First-principles data

We ran SevenNet-0 (machine-learned potential) on diamond cubic Si [Fd-3m] and found that its cell volume per atom is 20.4 A^3/atom. In experiments on Si (Fd-3m), the volume is 20.02 Å³/atom (diffraction).

When Li2CN2 [I4/mmm] is calculated with GGA-PBEsol, the cell volume per atom is 11.6 A^3/atom. When it is measured, the volume is 11.78 Å³/atom (diffraction).

We ran GGA-PBEsol on monoclinic GaAl$_2$InAs$_3$Sb [#8] and found that its cell volume per atom is 25.5 A^3/atom.

We ran r2SCAN+D3(BJ) on ZnKF$_3$ fluoroperovskite and found that its cell volume per atom is 13.1 A^3/atom. Experimentally, it has a volume of 13.29 Å³/atom (diffraction).